Formula & Symmetry & measured & Functional & Remark & Bulk modulus B [GPa] \\
\hline
hexagonal close-packed Ti & - & bulk modulus = 114 GPa (hcp alpha phase, compression experiment) & MEAM (force field) & - & 110 \\
zinc-blende TaC & - & TaC (rock salt, Fm-3m): bulk modulus = 283 GPa (single crystal, from measured single-crystal elastic constants) & RPBE & - & 216 \\
Li$_{3}$SbTe$_{3}$S & R3m & - & DFT (PBEsol) & - & 6 \\
1T-HfTe2 & P-3m1 & - & rev-vdW-DF2 & - & 29 \\
PbGe$_{3}$ & R3m & - & DFT-LDA & - & 56 \\
Ti2TaNbN4 & P2/m & - & PET-MAD-S 1.6 (machine-learned potential) & - & 265 \\
ZrVRuSi$_{2}$ & I-4m2 & - & SevenNet-0 (machine-learned potential) & - & 180 \\
La$_{2}$Mg$_{17}$ & R-3m & - & DFT (PBEsol) & - & 39 \\
ScTaNO & P-6m2 & - & MACE-MPA-0 (machine-learned potential) & - & 264 \\
CuCoSe2 & P3m1 & - & PET-OMat-S (machine-learned potential) & not the ground state & 57 \\
TaNb$_{7}$C$_{8}$ & Fmm2 & - & MACE-MPA-0 (machine-learned potential) & - & 330 \\
RuNiAgAl$_{2}$ & I4mm & - & MACE-MPA-0 (machine-learned potential) & - & 104 \\
Ga$_{3}$PSb$_{2}$ & I-4m2 & - & r²SCAN+D3(BJ)-ATM & - & 64 \\
Ta$_{5}$V$_{5}$N$_{12}$ & P321 & - & MACE-MPA-0 (machine-learned potential) & - & 214 \\
Cu$_{3}$CSe & Pmmm & - & SevenNet-l3i5 (machine-learned potential) & - & 91 \\
NbN & Fm-3m & bulk modulus = 348 GPa & DFT (PBE) & - & 310 \\
AsCl5 & P21/c & - & PBE+D3(BJ) & - & 6 \\
NbC & P-6m2 & NbC (Fm-3m): bulk modulus = 307 GPa (initial value from lattice parameter compression, shock-based marker pressure scale, high-pressure X-ray diffraction) & PET-OMAD-S (machine-learned potential) & - & 261 \\
Cd$_{3}$B$_{2}$Ge$_{3}$C$_{2}$ & P-6m2 & - & PET-OMat-S (machine-learned potential) & - & 84 \\
YLuF6 & P2/m & - & DFT (PBEsol) & - & 88 \\
Sr$_{2}$PtSO$_{6}$ & C2/m & - & DFT (PBEsol) & - & 70 \\
Al3P2As & P3m1 & - & DFT-LDA & - & 84 \\
AgPd$_{2}$Sn & Pmm2 & - & MACE-MPA-0 (machine-learned potential) & - & 106 \\
VI$_{2}$ & P-3m1 & bulk modulus = 27.4 GPa & PET-OMat-S+D3(BJ) (machine-learned potential) & - & 23 \\
rutile (TiO$_{2}$) & - & bulk modulus = 209 GPa (rutile, from high-pressure experiments) & rigid-ion Morse (force field) & - & 227 \\
YTiFe4 & F-43m & - & PET-OMat-S (machine-learned potential) & - & 94 \\
MgZn5O6 & R3 & - & rigid-ion Morse (force field) & - & 145 \\
Zn$_{2}$HgS$_{2}$Se & Cm & - & MACE-MPA-0 (machine-learned potential) & - & 58 \\
Na3As-type Na$_{3}$P & - & bulk modulus = 26.5 GPa (hexagonal Na3As-type, powder, 300 K, XRD pressure-volume data) & CHGNet 0.3.0 (machine-learned potential) & - & 29 \\
MgCdHgTe3 & P3m1 & - & DFT (PBEsol) & - & 40 \\
CdZn4S5 & I-4m2 & - & PET-OMAD-S (machine-learned potential) & - & 72 \\
PbCdF$_{4}$ & P4/mmm & - & DFT (PBE) & - & 79 \\